DFT (r2SCAN) run on HfPt3 (space group P63/mmc) finished: cell volume per atom = 16.1 A^3/atom
DFT (r2SCAN) run on NiGeTe (space group P21/c) finished: cell volume per atom = 19.1 A^3/atom
DFT (r2SCAN) run on La2Be3Si (space group P6/mmm) finished: cell volume per atom = 20.3 A^3/atom
DFT (LDA) run on Th3RuSb3 (space group #119) finished: cell volume per atom = 28.1 A^3/atom
DFT (r2SCAN) run on Cu2SnF6 (space group #12) finished: cell volume per atom = 13.3 A^3/atom
DFT (r2SCAN) run on LiUN2 (space group #141) finished: cell volume per atom = 13.4 A^3/atom [observed: volume 13.31 Å³/atom (diffraction)]
r2SCAN+D4 run on chalcopyrite CuAlTe2 finished: cell volume per atom = 27.1 A^3/atom
DFT (r2SCAN) run on TiPtAl3 (space group I4/mmm) finished: cell volume per atom = 16.8 A^3/atom
DFT (PBEsol) run on Dy3ScV4O16 (space group P-4m2) finished: cell volume per atom = 12.8 A^3/atom
DFT (r2SCAN) run on In(SeO4)(OH) (space group P-1) finished: cell volume per atom = 13.4 A^3/atom
DFT (PBE) run on Ca3Al2Ge2 (space group #71) finished: cell volume per atom = 25.1 A^3/atom
r2SCAN+rVV10 run on Li2PbCl6 (space group #12) finished: cell volume per atom = 22.9 A^3/atom